We ran HSE06+D3(BJ) on Se2 Ti1 in No. 186 (biaxial ε_∥ = +0.8%, (0001) plane) and found that its calculated bandgap energy is 0.00 eV. In the lab, unstrained Se2 Ti1 (1T, normal (undistorted) phase, P-3m1) shows a band gap of 0.08 eV (single crystal, ARPES).
When Pd2 Ti3 in No. 139 is calculated with HSE06, the calculated bandgap energy is 0.00 eV.
We ran DD-PBE0 on SbNS2F6 in C2/m (at 3 GPa) and found that its calculated E_g (direct) is 4.694 eV.
We ran HSE12s on Cu1 Pd2 Sc1 in No. 123 and found that its average DOS within approximately ±0.2 eV of the Fermi level is 0.292 states/eV per atom.
We ran LAK on Ge4 Hf1 Ta4 Ti2 Zr1 in No. 38 (remark: doubtful: it includes the strain energy of another functional's geometry) and found that its formation enthalpy is -0.50 eV per atom.
When As1 Be1 Na1 in No. 129 is calculated with GGA-PBEsol, the calculated bandgap energy is 1.28 eV.
We ran GGA-PBEsol on Ca2 Ga1 Li3 in No. 8 and found that its bulk modulus K is 23 GPa.
We ran SOGGA on Cu1 Pt1 W2 in No. 123 (remark: without LO-TO splitting) and found that its highest Γ-point phonon frequency is 210 cm-1.